Computed values

Task: estimate the DFT-HSE06 result for hexagonal SrMnO3 in P63/mmc.
Answer: theoretical least direct gap 3.54 eV
Measurements on SrMnO3 (4H hexagonal perovskite, P63/mmc) find a band gap of 2.5 eV (film, UV-Vis transmission).

Task: estimate the DFT-HSE06 result for Ag3SbS4 in Pmn21.
Answer: theoretical least direct gap 1.19 eV and theoretical band gap with spin-orbit coupling 1.18 eV

Q: What does DFT-HSE06 give for Ba3SrSi8O8N8 in P1?
A: The theoretical least direct gap is 5.60 eV, the theoretical band gap with spin-orbit coupling is 5.60 eV, the density is 4.21 g/cm³ and the energy above competing phases is -2 meV/atom.

Task: estimate the DFT-HSE06 result for Mg2Ge2AsP3 in C2.
Answer: theoretical least direct gap 2.03 eV, density 3.31 g/cm³ and energy above competing phases 9 meV/atom

Q: What does DFT-HSE06 give for YCu3Cr4O12 in Im-3?
A: The theoretical least direct gap is 1.58 eV.

Task: estimate the DFT-HSE06 result for Sr2YTaO6 in I4/m.
Answer: theoretical least direct gap 5.51 eV and theoretical band gap with spin-orbit coupling 5.39 eV
In the lab, Sr2YTaO6 (P21/c) shows an optical gap of 4.7 eV (at room temperature, from the onset of optical absorption) and a band gap of 4.7 eV (powder, diffuse reflectance).

Task: estimate the DFT-HSE06 result for CaSiO3 in I4/mcm.
Answer: theoretical least direct gap 6.05 eV, density 4.25 g/cm³ and energy above competing phases 225 meV/atom
Experiment gives CaSiO3 (wollastonite, triclinic, P-1) a density of 2.915 g/cm³.

Task: estimate the DFT-HSE06 result for Li2In2SiS6 in Cc.
Answer: theoretical least direct gap 3.24 eV and theoretical band gap with spin-orbit coupling 3.24 eV
In the lab, it shows a band gap of 3.61 eV and a band gap of 3.61 eV (powder).

Task: estimate the DFT-HSE06 result for LaHfSbO6 in P312.
Answer: theoretical least direct gap 5.30 eV, density 6.86 g/cm³ and energy above competing phases 31 meV/atom

Task: estimate the DFT-HSE06 result for Ba2Ti3O8 in C2/m.
Answer: theoretical least direct gap 4.37 eV

Q: What does r²SCAN+U give for CaV3O8 in P21/m?
A: The theoretical least direct gap is 0.30 eV.

Q: What does DFT-HSE06 give for Ag2HgSnSe4 in I-42m?
A: The theoretical least direct gap is 0.38 eV.

Task: estimate the DFT-HSE06 result for Y2GeO5 in C2/c.
Answer: theoretical least direct gap 5.87 eV

Q: What does DFT-HSE06 give for Zn3BeTe4 in I-42m?
A: The theoretical least direct gap is 2.73 eV and the theoretical band gap with spin-orbit coupling is 2.42 eV.

Q: What does DFT-HSE06 give for Mg2Sc3CrS8 in R-3m?
A: The theoretical least direct gap is 2.79 eV.

Task: estimate the DFT-HSE06 result for Y3IrO6 in R-3.
Answer: theoretical least direct gap 3.92 eV, theoretical band gap with spin-orbit coupling 3.74 eV, density 6.75 g/cm³ and energy above competing phases 40 meV/atom

Task: estimate the DFT-HSE06 result for half-Heusler YNiBi.
Answer: theoretical least direct gap 1.24 eV

Q: What does DFT-HSE06 give for As16S17 in P2?
A: The theoretical least direct gap is 2.96 eV, the density is 2.60 g/cm³ and the energy above competing phases is 8 meV/atom.

Q: What does DFT-HSE06 give for ScGeTe3 in R-3?
A: The theoretical least direct gap is 1.56 eV and the theoretical band gap with spin-orbit coupling is 0.83 eV.

Task: estimate the DFT-HSE06 result for PtSnSe in P213.
Answer: theoretical least direct gap 1.10 eV

Task: estimate the DFT-HSE06 result for orthorhombic Cu8GeS6.
Answer: theoretical least direct gap 1.78 eV and theoretical band gap with spin-orbit coupling 1.77 eV

Q: What does DFT-HSE06 give for Bi4MgO9 in P2/c?
A: The theoretical least direct gap is 2.56 eV and the theoretical band gap with spin-orbit coupling is 2.39 eV.

Task: estimate the DFT-HSE06 result for Li2Ti6O13 in C2/m.
Answer: theoretical least direct gap 4.69 eV, density 3.28 g/cm³ and energy above competing phases 16 meV/atom
Experimentally, it has a band gap of 3.52 eV (powder).

Task: estimate the DFT-HSE06 result for TiO(SO4) in Pnma.
Answer: theoretical least direct gap 3.71 eV